Simulation summary

scheelite ErVO4, (001)-oriented surface by band alignment in G0W0 (on r2SCAN's bands) (remark: 4f levels left out) => IP (G0W0) 8.60 eV, G0W0 electron affinity 3.92 eV, CBM energy above the H⁺/H₂ redox level at pH 7 (G₀W₀) 0.10 eV, hole driving force for water oxidation (G0W0, pH 7) 3.34 eV, G₀W₀ minimum band-edge margin for overall water splitting at neutral pH on the lowest-energy surface 0.10 eV
pyrochlore La2Hf2O7, (211)-oriented surface by r2SCAN+rVV10 => electron affinity (semilocal DFT) 0.91 eV, ionisation energy I at the semilocal level 5.66 eV
yttrium zirconium germanide YZrGe (P4/nmm), (001)-oriented surface by r2SCAN+rVV10 => surface energy σ 0.98 J m⁻²
BaSr2Y2Cu2PtO10 (Cm), start: r²SCAN by spin-polarised G0W0 from r2SCAN (with r2SCAN+U's spin-orbit coupling added) => fundamental gap from one-shot GW on top of r2SCAN with SOC included 3.00 eV, CBM exchange splitting Δex (G₀W₀/r²SCAN + SOC) 0.09 eV, onset of unoccupied d states measured from the conduction band bottom (G0W0+SOC, r2SCAN starting point) 0.00 eV
cadmium zinc selenide CdZn3Se4 (I-42m) by r2SCAN meta-GGA => high-frequency dielectric constant ε∞ (r2SCAN) 6.44
Cd4ZnO5 (R3m) by HSEsol => theoretical energy gap 0.99 eV [lab value: Cd0.8Zn0.2O (alloy, Fm-3m): optical gap = 2.52 eV (film, Optical gap)]
AlB2-type HfB2, (0001)-oriented surface by r2SCAN meta-GGA => surface energy σ 4.13 J m⁻²
Zr2CoAs (P21/m), (10-1) surface by r2SCAN meta-GGA (remark: on (10−1), with the saddle 0.21 eV below the gas) => H2 dissociation barrier starting from the gas-phase molecule at the r2SCAN level 0 eV